With LDA, we obtain for Hg5S4Te (I-4m2) (remark: doubtful) a VRH shear modulus G of 11.60 GPa, an E_VRH of 32.71 GPa, a C11 of 86.53 GPa, a C12 of 42.60 GPa, a C13 of 54.62 GPa and a C33 of 67.98 GPa.
With MACE-MPA-0 (machine-learned potential), we obtain for manganese iron zinc carbide (Mn2FeZnC) (P4/mmm) a VRH shear modulus G of 88.43 GPa, an E_VRH of 223.7 GPa, a C11 of 277.7 GPa, a C12 of 67.48 GPa, a C13 of 98.73 GPa and a C33 of 360.9 GPa.
With PBEsol+D3, we obtain for delafossite AlCuO2 (R-3m) a VRH shear modulus G of 71.97 GPa, an E_VRH of 190.8 GPa, a C11 of 311.8 GPa, a C12 of 73.89 GPa and a C13 of 88.37 GPa.
With PET-OMAD-S (machine-learned potential), we obtain for the Pt-In-Bi compound Pt8In2Bi (P4/mmm) a VRH shear modulus G of 49.52 GPa, an E_VRH of 136.0 GPa, a C11 of 228.5 GPa, a C12 of 157.9 GPa, a C13 of 153.3 GPa and a C33 of 221.6 GPa.
Calculations on cubic BiLi3 (Fm-3m) with r2SCAN yield a VRH shear modulus G of 23.47 GPa, an E_VRH of 55.69 GPa, a C11 of 41.78 GPa, a C12 of 23.53 GPa and a C44 of 43.26 GPa.
Calculations on CdBe3S3Se (R3m) with PET-OMat-S (machine-learned potential) yield a VRH shear modulus G of 39.65 GPa, an E_VRH of 100.2 GPa, a C11 of 117.4 GPa, a C12 of 35.52 GPa, a C13 of 40.38 GPa and a C33 of 180.7 GPa.
With PET-OMat-S (machine-learned potential), we obtain for the Ni-Co-In compound Ni2CoIn3 (Cmmm) a VRH shear modulus G of 46.96 GPa, an E_VRH of 122.3 GPa, a Poisson's ratio ν_H in the Hill approximation of 0.302, an aggregate compressional wave velocity V_P of 4.481 km/s, a transverse elastic wave velocity in the polycrystal of 2.387 km/s and a Debye temperature (elastic) of 305.9 K.
Calculations on WZ InP with GFN1-xTB (tight binding) yield a VRH shear modulus G of 25.07 GPa, an E_VRH of 66.95 GPa, a C11 of 102.3 GPa, a C12 of 53.14 GPa, a C13 of 43.24 GPa and a C33 of 126.8 GPa. As measured, InP (F-43m) has a shear modulus of 34 GPa. As measured, InP (zincblende, F-43m) has a Young's modulus of 92 GPa (single crystal, 300 K, any direction within (111) plane, derived from measured elastic constants, ultrasound velocity).
Calculations on L10 PtFe (P4/mmm) with MACE-MPA-0 (machine-learned potential) yield a VRH shear modulus G of 87.69 GPa, an E_VRH of 230.6 GPa, a C11 of 391.4 GPa, a C12 of 106.6 GPa, a C13 of 162.5 GPa and a C33 of 246.5 GPa.
With SevenNet-l3i5 (machine-learned potential), we obtain for the Ag-Pd-Sn compound Ag2PdSn (Pm) a VRH shear modulus G of 18.63 GPa and an E_VRH of 52.45 GPa.
With PET-OMAD-S (machine-learned potential), we obtain for zinc-blende SnGe a VRH shear modulus G of 25.37 GPa, an E_VRH of 64.95 GPa, a C11 of 72.27 GPa, a C12 of 37.59 GPa and a C44 of 32.75 GPa.
Calculations on Zn3SeTe2 (I-4m2) with r2SCAN yield a VRH shear modulus G of 27.15 GPa, an E_VRH of 69.80 GPa, a C11 of 97.79 GPa, a C12 of 23.69 GPa and a C13 of 42.54 GPa.
With rigid-ion Morse (force field), we obtain for rutile GeO2 a VRH shear modulus G of 164.2 GPa, an E_VRH of 412.4 GPa, a C11 of 435.1 GPa, a C12 of 184.0 GPa, a C13 of 184.4 GPa and a C33 of 576.7 GPa. Experimentally, GeO2 (P42/mnm) has a shear modulus of 150.8 GPa (rutile structure, 298 K, isotropic average), a Young's modulus of 378 GPa (tetragonal, isotropic average), a C11 of 337.2 GPa (single crystal, ultrasonics), a C12 of 188.2 GPa (single crystal, ultrasonics), a C13 of 187.4 GPa (single crystal, ultrasonics) and a C33 of 599.4 GPa (single crystal, ultrasonics).
Calculations on Ge5Si7 (P3m1) with MACE-MPA-0 (machine-learned potential) yield a VRH shear modulus G of 45.17 GPa, an E_VRH of 114.0 GPa, a C11 of 149.2 GPa, a C12 of 50.24 GPa, a C13 of 40.06 GPa and a C33 of 157.4 GPa.
Calculations on titanium niobium nitride (Ti4NbN5) (I4/mmm) with MACE-MPA-0 (machine-learned potential) yield a VRH shear modulus G of 146.3 GPa, an E_VRH of 368.9 GPa, a C11 of 451.9 GPa, a C12 of 229.5 GPa, a C13 of 105.1 GPa and a C33 of 525.7 GPa.
Calculations on the Co-Ni-Ru compound CoNi2Ru (Cmmm) with MACE-MPA-0 (machine-learned potential) yield a VRH shear modulus G of 112.9 GPa, an E_VRH of 292.0 GPa, a Poisson's ratio ν_H in the Hill approximation of 0.293, an aggregate compressional wave velocity V_P of 6.300 km/s, a transverse elastic wave velocity in the polycrystal of 3.411 km/s and a Debye temperature (elastic) of 496.9 K.
Calculations on FeCoPd2B4 (Pm) with SevenNet-l3i5 (machine-learned potential) (remark: doubtful: it relaxed to a cell whose proportions differ from the given one's by over 8%) yield a VRH shear modulus G of 57.99 GPa and an E_VRH of 161.3 GPa.
With PET-OMAD-S (machine-learned potential), we obtain for Mg4AlSb (R-3m) a VRH shear modulus G of 25.02 GPa, an E_VRH of 62.28 GPa, a C11 of 74.03 GPa, a C12 of 22.89 GPa, a C13 of 23.91 GPa and a C33 of 76.33 GPa.
With PET-OMat-S (machine-learned potential), we obtain for manganese niobium arsenide (MnNbAs2) (P-3m1) a VRH shear modulus G of 71.23 GPa, an E_VRH of 173.3 GPa, a C11 of 149.8 GPa, a C12 of 55.52 GPa, a C13 of 82.50 GPa and a C33 of 194.9 GPa.
Calculations on GaAlSb2 (Ima2) with PET-OMAD-S (machine-learned potential) yield a VRH shear modulus G of 27.71 GPa, an E_VRH of 69.70 GPa, a maximum zone-centre vibrational frequency of the computational cell of 327.2 1/cm, an energy relative to the ordered P-4m2 structure of -0.494 meV atom⁻¹, a Poisson's ratio ν_H in the Hill approximation of 0.258 and an empirical-model Hv of 4.184 GPa. Experiment gives Al0.5Ga0.5Sb (alloy, F-43m) a Knoop hardness of 335 kgf/mm², or 3.29 GPa (polycrystal).
With PET-OMat-S (machine-learned potential), we obtain for MoSO4 (Cmmm) (remark: doubtful: it relaxed to a cell whose proportions differ from the given one's by over 8%) a VRH shear modulus G of 55.31 GPa, an E_VRH of 150.5 GPa, a Poisson's ratio ν_H in the Hill approximation of 0.360, an aggregate compressional wave velocity V_P of 7.261 km/s, a transverse elastic wave velocity in the polycrystal of 3.391 km/s and a Debye temperature (elastic) of 510.4 K.
Calculations on HgCd3S3Se (P3m1) with LDA yield a VRH shear modulus G of 15.32 GPa, an E_VRH of 42.55 GPa, a C11 of 84.89 GPa, a C12 of 55.36 GPa and a C13 of 49.29 GPa.
Calculations on the Mg-Hg-In-Sn compound Mg2HgIn2Sn (Pm) with MACE-MPA-0 (machine-learned potential) yield a VRH shear modulus G of 6.32 GPa, an E_VRH of 17.97 GPa, a Poisson's ratio ν_H in the Hill approximation of 0.421, an aggregate compressional wave velocity V_P of 2.623 km/s, a transverse elastic wave velocity in the polycrystal of 0.970 km/s and a Debye temperature (elastic) of 112.7 K.
Calculations on hafnium phosphide (Hf3P4) (I-43d) with PET-OMat-S (machine-learned potential) yield a VRH shear modulus G of 61.09 GPa, an E_VRH of 158.7 GPa, a C11 of 219.1 GPa, a C12 of 87.60 GPa, a C44 of 58.18 GPa and a Poisson's ratio ν_H in the Hill approximation of 0.299.
With PET-OMat-S (machine-learned potential), we obtain for gallium aluminum nitride (Ga5AlN6) (R3) a VRH shear modulus G of 114.6 GPa, an E_VRH of 281.1 GPa, a C11 of 337.6 GPa, a C12 of 104.6 GPa, a C13 of 73.72 GPa and a C33 of 364.3 GPa.
Calculations on Ga6BAs3Sb4 (R3m) with PET-OMat-S (machine-learned potential) yield a VRH shear modulus G of 33.63 GPa, an E_VRH of 83.40 GPa, a C11 of 99.94 GPa, a C12 of 29.84 GPa, a C13 of 26.09 GPa and a C33 of 118.0 GPa.
Calculations on IrCo2PdSi4 (Pm) with MACE-MPA-0 (machine-learned potential) yield a VRH shear modulus G of 73.54 GPa and an E_VRH of 193.4 GPa.
With GFN1-xTB (tight binding), we obtain for WZ AlAs a VRH shear modulus G of 27.41 GPa, an E_VRH of 72.37 GPa, a C11 of 105.9 GPa, a C12 of 54.04 GPa, a C13 of 37.39 GPa and a C33 of 134.1 GPa. Measurements on AlAs (F-43m) find a shear modulus of 44 GPa and a Young's modulus of 116 GPa.
With PBE, we obtain for NbCaAsO6 (P312) a VRH shear modulus G of 47.58 GPa, an E_VRH of 123.9 GPa, a C11 of 238.8 GPa, a C12 of 122.7 GPa and a C13 of 51.15 GPa.
With PET-OMAD-S (machine-learned potential), we obtain for niobium tungsten oxide (NbWO4) (Cmmm) a VRH shear modulus G of 116.0 GPa and an E_VRH of 303.4 GPa.
With rev-vdW-DF2, we obtain for TiSSe (P3m1) (lattice fixed to that of HfSSe) a VRH shear modulus G of 16.57 GPa, an E_VRH of 36.69 GPa, a C11 of 79.21 GPa, a C12 of 9.99 GPa and a C13 of -0.50 GPa.
Calculations on yttrium manganese chromium oxide (Y2MnCrO6) (P-6m2) with MACE-MPA-0 (machine-learned potential) yield a VRH shear modulus G of 61.97 GPa, an E_VRH of 164.2 GPa, a C11 of 225.1 GPa, a C12 of 115.7 GPa, a C13 of 126.0 GPa and a C33 of 217.4 GPa.